DFT results

| Crystal | Space group | System | Theory | Result | experiment |
|---|---|---|---|---|---|
| In₂Ba₃O₆ | #139 | -2.4% biaxial (001) strain at constant perpendicular cell length | HSE06 | theoretical bandgap 2.26 eV | unstrained In2Ba3O6 (tetragonal, I4/mmm): band gap 2.8 eV (powder) |
| La2RhAl4Ge2 | I4/mmm | - | MACE-MPA-0 (machine-learned potential) | GH 51.21 GPa; Young's modulus (Voigt–Reuss–Hill average) 128.5 GPa; elastic tensor component C11 152.2 GPa; elastic tensor component C12 55.34 GPa; elastic tensor component C13 50.27 GPa; elastic tensor component C33 169.0 GPa | - |
| W₂ZnY₂Pb₂O₁₂ | #148 | - | PBE0 | theoretical lowest direct band-gap energy E_dir 4.519 eV | - |
| Sn₂Cd₂S₃Te | #8 | keeping the Pb₂Sn₂S₃Te lattice | PBEsol | nearest-neighbor distance averaged over all atoms 2.653 Å; mean distance between the cadmium site and the 6 closest atoms 2.986 Å | - |
| La2CoNiCu2Si4 | P4mm | +1.5% biaxial strain in the (110) plane | r2SCAN | theoretical bandgap 0.00 eV | - |
| ZnTe | #136 | - | HSE06 | a-axis lattice constant 7.483 Å; c-axis length 4.363 Å; calculated density 5.247 g cm⁻³; nearest-neighbor distance averaged over all atoms 2.639 Å; shortest Te–neighbor distance in the first coordination shell 2.639 Å; maximum first-shell bond length around tellurium 2.694 Å | ZnTe (zincblende, F-43m): density 5.64 g/cm³ |
| AlGaCo | #131 | - | r2SCAN | compression modulus 136 GPa | - |
| Pd₃S | #63 | uniaxial strain ε = +1.5% along [100] | r2SCAN | electronic density of states near the Fermi level (within about 0.2 eV) 0.352 states/eV per atom; energy difference ΔE with respect to the unstrained lattice 1.342 meV atom⁻¹; axial stress under uniaxial loading (tensile positive) 1.672 GPa | - |